Simulation summary

GeSi3C3Sn (space group Cm), +1% equibiaxial strain in (100), other strain components zero / LAK / mean density of states in a window of roughly ±0.2 eV centred on EF: 0.039 states/eV per atom
ordered PtNiGe0.5Si1.5 (space group Pm), -2.4% (010) biaxial strain / PBEsol / mean density of states in a window of roughly ±0.2 eV centred on EF: 0.256 states/eV per atom / E_strained − E_unstrained: 10.99 meV atom⁻¹ / avg. in-plane stress (+ = tension): -5.400 GPa
TaPtSi (space group F-43m) / LDA (VWN) / mean density of states in a window of roughly ±0.2 eV centred on EF: 1.182 states/eV per atom / average Fermi velocity: 2.615 10⁵ m/s
NbZrPb2O6 (space group P4mm), -1.2% (001) biaxial strain / r2SCAN+rVV10 / mean density of states in a window of roughly ±0.2 eV centred on EF: 0.262 states/eV per atom
NiTa2 (space group I4/mcm), with the lattice vectors of Zr2Ni / PBEsol / mean density of states in a window of roughly ±0.2 eV centred on EF: 1.132 states/eV per atom / direction-averaged Drude plasma frequency: 3.381 eV / ωp (basal plane): 3.258 eV / ρ × λ (directional average): 12.58 10⁻¹⁶ Ω m² / resistivity–mean free path product in the basal plane: 13.53 10⁻¹⁶ Ω m² / out-of-plane (c-axis) ρλ product: 11.03 10⁻¹⁶ Ω m²
ordered TaSe1.5S0.5, nanosheet / PBE / mean density of states in a window of roughly ±0.2 eV centred on EF: 0.711 states/eV per atom
NiPt3Ge2Si2 (space group Pm), shear strain of +4.5% between the [010] and [100] directions / PBE / mean density of states in a window of roughly ±0.2 eV centred on EF: 0.303 states/eV per atom / E_strained − E_unstrained: 6.846 meV atom⁻¹ / shearing stress: 3.125 GPa
PtCo (space group Pm-3m) / PBE / mean density of states in a window of roughly ±0.2 eV centred on EF: 1.664 states/eV per atom / spin polarization P close to the Fermi level: -86.55 % / maximum atom-resolved spin moment: 1.973 μ_B; vs measured: PtCo (P4/mmm): ordered moment 1.7 μB (for Co, on a powder)